| formula | space group | experimental value | theory | volume per atom [Å³ per atom] |
|---|---|---|---|---|
| Y8C3I9 | #12 | - | r2SCAN+rVV10 | 29.2 |
| PbCd5Ti7O20 | #1 | - | DFT-LDA | 10.8 |
| BaPdH2 | #123 | - | r2SCAN meta-GGA | 15.4 |
| Hg3TiMoO2F8 | P1 | - | r2SCAN meta-GGA | 17.9 |
| TiReSi | #189 | - | r2SCAN meta-GGA | 14.3 |
| ThPd5 | P-62m | - | r2SCAN meta-GGA | 17.4 |
| Na2O2 (sodium peroxide) | #71 | Na2O2 (P-62m): volume 12.48 Å³/atom (diffraction) | r2SCAN+rVV10 | 12.7 |
| Li2Ba4Cd3As6 | #63 | - | r2SCAN+rVV10 | 26.7 |
| Th2OsSi3 | Imm2 | - | r2SCAN+rVV10 | 20.5 |
| Li6Zn5Si2 | R3m | - | r2SCAN+rVV10 | 13.4 |
| Y2C2H3 | #12 | - | r2SCAN meta-GGA | 10.9 |
| LiMgAs | #62 | - | HSE06+D3 | 15.9 |
| Cu2IBr | #115 | - | rev-vdW-DF2 | 25.1 |
| OsRhAl2 | #225 | - | r2SCAN meta-GGA | 13.3 |
| AlS4 | I41/amd | - | r2SCAN+rVV10 | 24.1 |
| LiNbO3-type ZnGeO3 | R3c | - | HSE06 hybrid DFT | 9.5 |
| RbBeB3N4 | #25 | - | r2SCAN meta-GGA | 14.3 |
| Cs2Pb2Si4O11 | #12 | - | r2SCAN meta-GGA | 18.1 |
| In2IBr | #12 | - | r2SCAN meta-GGA | 35.3 |
| double perovskite Ba2CaTeO6 | - | - | r2SCAN+rVV10 | 14.7 |
| ThHSe | #129 | - | r2SCAN+rVV10 | 18.1 |
| BaAg2GeAs | #107 | - | r2SCAN+rVV10 | 22.8 |
| Sr3As2O2Te4 | #5 | - | r2SCAN+rVV10 | 27.1 |
| NbO2(ClO2) | #5 | - | r2SCAN+rVV10 | 14.7 |